First-principles data

1. ReRuB4 (space group P-6m2): DFT (LDA) density of states within about 0.4 eV of the Fermi level 0.202 states/eV per atom
2. MnBi2Se2Te2 (space group No. 166), nanosheet, layer count 2: r2SCAN+rVV10 ionization potential 5.44 eV
3. NaO3Cl (space group No. 2), Br_Cl defect, 1 of 6 replaced: HSE06@PBE calculated widest gap near the Fermi level 5.985 eV, calculated gap between filled and empty levels 5.985 eV
4. TiO2 (titania) (space group No. 62), (010) facet, 3.8 Å thick film: DFT (LDA) electron affinity 4.70 eV [experiment: TiO2 (rutile, P42/mnm): electron affinity = 3.9 eV (approximate)]
5. Si2CGe (space group P3m1): DFT-PBE density of states within about 0.4 eV of the Fermi level 0.191 states/eV per atom
6. Ni3Sn2S2 (space group No. 166): SevenNet-0 (machine-learned potential) volume 16.7 Å³/atom [experiment: volume = 16.25 Å³/atom (diffraction)]
7. zinc-blende aluminum arsenide(110) (space group No. 216), 18.1 Å thick film: r2SCAN+D3(BJ) electron affinity 4.29 eV [experiment: AlAs (F-43m): electron affinity = 3.5 eV (300 K)]
8. NiSi, (001) film, about 14 Å thick: PBE+rVV10L density of states within about 0.2 eV of the Fermi level 0.399 states/eV per atom